DFT (PBE) run on SrCu2O2 (space group I41/amd), +0.8% biaxial strain in the (001) plane (remark: without LO-TO splitting) finished: highest Γ-point phonon frequency = 579 cm^-1
DFT (PBEsol) run on strontium titanium tin oxide Sr2TiSnO6 (space group I4/m) (remark: without LO-TO splitting) finished: highest Γ-point phonon frequency = 784 cm^-1
PET-OMat-S (machine-learned potential) run on aluminum indium nitride Al3InN4 (space group P-43m) (remark: without LO-TO splitting) finished: highest Γ-point phonon frequency = 676 cm^-1
PET-OMat-S (machine-learned potential) run on cadmium zinc antimonide CdZn5Sb4 (space group P-42m) (remark: without LO-TO splitting) finished: highest Γ-point phonon frequency = 157 cm^-1
SevenNet-l3i5 (machine-learned potential) run on NaInS2 (space group Pna21) (remark: without LO-TO splitting) finished: highest Γ-point phonon frequency = 324 cm^-1; vs experiment: NaInS2 (rhombohedral layered, R-3m): highest zone-centre phonon 293 cm⁻¹ (film, 300 K, Raman)
DFT (PBE) run on zinc-blende aluminium phosphide, -3% biaxial strain in the (110) plane (remark: without LO-TO splitting) finished: highest Γ-point phonon frequency = 452 cm^-1; vs experiment: unstrained AlP (F-43m): zone-centre TO phonon 54.6 meV (300 K)
DFT (PBE) run on Ruddlesden-Popper distrontium titanate (remark: without LO-TO splitting) finished: highest Γ-point phonon frequency = 537 cm^-1; vs experiment: highest zone-centre phonon 578 cm⁻¹ (powder, Raman)
PBE+rVV10L run on AlB2-type yttrium diboride (space group P6/mmm) (remark: without LO-TO splitting) finished: highest Γ-point phonon frequency = 609 cm^-1
EAM (force field) run on Mo-Ni compound MoNi (space group R-3m) (remark: without LO-TO splitting) finished: highest Γ-point phonon frequency = 242 cm^-1
PET-MAD-S 1.6+D3(BJ) (machine-learned potential) run on WSSe (space group P-6m2), -2.4% biaxial strain in the (0001) plane, other dimensions held (remark: without LO-TO splitting) finished: highest Γ-point phonon frequency = 427 cm^-1; vs experiment: WSSe (P3m1): highest zone-centre phonon 422 cm⁻¹ (film, 1 layer, 10 K, Raman)
GFN1-xTB (tight binding) run on Ga3Al2As4P (space group R3m) (remark: without LO-TO splitting) finished: highest Γ-point phonon frequency = 395 cm^-1
DFT (PBEsol) run on LiIr (space group P-6m2), +6.75% shear strain between [0001] and [11-20] (remark: without LO-TO splitting) finished: highest Γ-point phonon frequency = 464 cm^-1
SevenNet-l3i5 (machine-learned potential) run on cadmium zinc oxide CdZnO2 (space group P-4m2) (remark: without LO-TO splitting) finished: highest Γ-point phonon frequency = 480 cm^-1
EAM (force field) run on Co-Ag-Ti compound Co2AgTi (space group P-6m2) (remark: without LO-TO splitting) finished: highest Γ-point phonon frequency = 302 cm^-1
DFT-LDA run on lead cadmium telluride PbCdTe2 (space group P3m1) (remark: without LO-TO splitting) finished: highest Γ-point phonon frequency = 151 cm^-1
DFT-LDA run on rock-salt TiN (space group Fm-3m), +1.5% uniaxial strain along [110] (remark: without LO-TO splitting) finished: highest Γ-point phonon frequency = 558 cm^-1